First-principles data

In5PSb4 [R3m], +1.5% biaxial strain in the (0001) plane
functional: r²SCAN
electronic DOS in a window of about ±0.2 eV centered on the Fermi energy: 0.045 states/eV per atom
E_strain: 4.402 meV per atom
average of the two in-plane principal stresses (tension taken as positive): 1.378 GPa

ScIrPdIn [I-4m2]
functional: r²SCAN+rVV10
electronic DOS in a window of about ±0.2 eV centered on the Fermi energy: 0.391 states/eV per atom
avg. Fermi velocity vF: 6.027 10⁵ m/s

Sn2GeSi [Cm]
functional: WC
electronic DOS in a window of about ±0.2 eV centered on the Fermi energy: 0.400 states/eV per atom

ZnCuGaAl [Cmme]
functional: HSE12s+SOC
electronic DOS in a window of about ±0.2 eV centered on the Fermi energy: 0.253 states/eV per atom

B2 RhAl [Pm-3m], +1% uniaxial strain along [110]
functional: PBEsol
electronic DOS in a window of about ±0.2 eV centered on the Fermi energy: 0.302 states/eV per atom
avg. Fermi velocity vF: 5.306 10⁵ m/s
E_strain: 1.158 meV per atom
uniaxial tensile stress (negative in compression): 2.810 GPa

Ta2V3Cr [R-3m]
functional: r²SCAN
electronic DOS in a window of about ±0.2 eV centered on the Fermi energy: 0.616 states/eV per atom

SrN2 [C2/c]
functional: r²SCAN
electronic DOS in a window of about ±0.2 eV centered on the Fermi energy: 0.456 states/eV per atom

NbMo3 [P42/mmc]
functional: PBEsol
electronic DOS in a window of about ±0.2 eV centered on the Fermi energy: 0.731 states/eV per atom
Hill-averaged shear modulus GH: 71.77 GPa
VRH Young's modulus: 196.5 GPa
elastic stiffness constant C11: 443.0 GPa
elastic stiffness constant C12: 162.3 GPa
elastic stiffness constant C13: 152.0 GPa

HfMoS3Te [P3m1], external pressure of 3 GPa
functional: HSE12s
electronic DOS in a window of about ±0.2 eV centered on the Fermi energy: 0.462 states/eV per atom

ordered VW0.5Mo0.5 [Fm-3m]
functional: HSE06
electronic DOS in a window of about ±0.2 eV centered on the Fermi energy: 0.644 states/eV per atom
avg. Fermi velocity vF: 6.976 10⁵ m/s

BaGa2Ge2 [I4/mmm]
functional: HISS+SOC
electronic DOS in a window of about ±0.2 eV centered on the Fermi energy: 0.243 states/eV per atom

HfPt2Si2 [I4/mmm]
functional: r²SCAN
electronic DOS in a window of about ±0.2 eV centered on the Fermi energy: 0.552 states/eV per atom

InGa2BSb4 [Pm]
functional: LDA
electronic DOS in a window of about ±0.2 eV centered on the Fermi energy: 0.064 states/eV per atom

LaIn [Imma]
functional: SCAN+rVV10
electronic DOS in a window of about ±0.2 eV centered on the Fermi energy: 0.460 states/eV per atom
avg. Fermi velocity vF: 5.053 10⁵ m/s

WRu2In [P4/mmm]
functional: HSE06
electronic DOS in a window of about ±0.2 eV centered on the Fermi energy: 0.712 states/eV per atom
avg. Fermi velocity vF: 4.648 10⁵ m/s
Hill-averaged shear modulus GH: 80.85 GPa
VRH Young's modulus: 211.5 GPa
elastic stiffness constant C11: 284.4 GPa
elastic stiffness constant C12: 112.8 GPa

Ti3Cu2Zn [P4/mmm], on the lattice of Sc3Cu2Zn
functional: r²SCAN+SOC
electronic DOS in a window of about ±0.2 eV centered on the Fermi energy: 0.726 states/eV per atom
largest local spin magnetic moment μ_spin: 0.763 μ_B
magnitude of the largest atomic orbital magnetic moment: 0.009 μ_B

Ca2PtInN [P4/mmm]
functional: HSE06
electronic DOS in a window of about ±0.2 eV centered on the Fermi energy: 0.438 states/eV per atom
Hill-averaged shear modulus GH: 37.41 GPa
VRH Young's modulus: 96.36 GPa
elastic stiffness constant C11: 129.6 GPa
elastic stiffness constant C12: 10.40 GPa
elastic stiffness constant C13: 71.70 GPa

CeScSi [I4/mmm]
functional: r²SCAN+SOC
electronic DOS in a window of about ±0.2 eV centered on the Fermi energy: 1.970 states/eV per atom
largest local spin magnetic moment μ_spin: 1.054 μ_B
magnitude of the largest atomic orbital magnetic moment: 0.264 μ_B
expt.: CeScSi (P-1): ordered moment 1.51 μB (for Ce, 1.5 K, neutron powder diffraction)

Pd2NiIn4 [R-3m]
functional: PBEsol
electronic DOS in a window of about ±0.2 eV centered on the Fermi energy: 0.509 states/eV per atom

LaAuIn2Si [Imm2]
functional: LDA
electronic DOS in a window of about ±0.2 eV centered on the Fermi energy: 0.306 states/eV per atom

CaGe [Cmcm], under biaxial strain of +3% in the (001) plane
functional: WC
electronic DOS in a window of about ±0.2 eV centered on the Fermi energy: 0.462 states/eV per atom

In4AuSb5 [Imm2]
functional: PBEsol+D3
electronic DOS in a window of about ±0.2 eV centered on the Fermi energy: 0.471 states/eV per atom

RuAl3 [Cmcm]
functional: LDA
electronic DOS in a window of about ±0.2 eV centered on the Fermi energy: 0.378 states/eV per atom

VRh [Cmmm], under biaxial strain of +3% in the (100) plane
functional: PBEsol+SOC
electronic DOS in a window of about ±0.2 eV centered on the Fermi energy: 0.767 states/eV per atom
avg. Fermi velocity vF: 2.462 10⁵ m/s

LaRuRh [Imma]
functional: OFR2
electronic DOS in a window of about ±0.2 eV centered on the Fermi energy: 0.765 states/eV per atom

ordered Mg0.5Zn0.5Ag [Fm-3m]
functional: LAK
electronic DOS in a window of about ±0.2 eV centered on the Fermi energy: 0.259 states/eV per atom
avg. Fermi velocity vF: 13.84 10⁵ m/s

PdAlTe4 [C2/m], under biaxial strain of -0.8% in the (001) plane
functional: r²SCAN+SOC
electronic DOS in a window of about ±0.2 eV centered on the Fermi energy: 0.406 states/eV per atom

InSn [P-6m2]
functional: HSE06
electronic DOS in a window of about ±0.2 eV centered on the Fermi energy: 0.442 states/eV per atom
avg. Fermi velocity vF: 12.80 10⁵ m/s

Mo2GaC [R3m]
functional: TPSS
electronic DOS in a window of about ±0.2 eV centered on the Fermi energy: 0.539 states/eV per atom
avg. Fermi velocity vF: 4.431 10⁵ m/s

VPd [Pmma], ε_[100] = -0.75%, uniaxial
functional: HSE12
electronic DOS in a window of about ±0.2 eV centered on the Fermi energy: 0.844 states/eV per atom
avg. Fermi velocity vF: 4.074 10⁵ m/s
E_strain: 0.259 meV per atom
uniaxial tensile stress (negative in compression): -1.343 GPa

In5N2AsSb2 [Cm]
functional: HISS
electronic DOS in a window of about ±0.2 eV centered on the Fermi energy: 0.081 states/eV per atom

Nb3Ru4Ag [I4/mmm], at the lattice parameters of Nb3Ru4Cu
functional: PBEsol
electronic DOS in a window of about ±0.2 eV centered on the Fermi energy: 0.367 states/eV per atom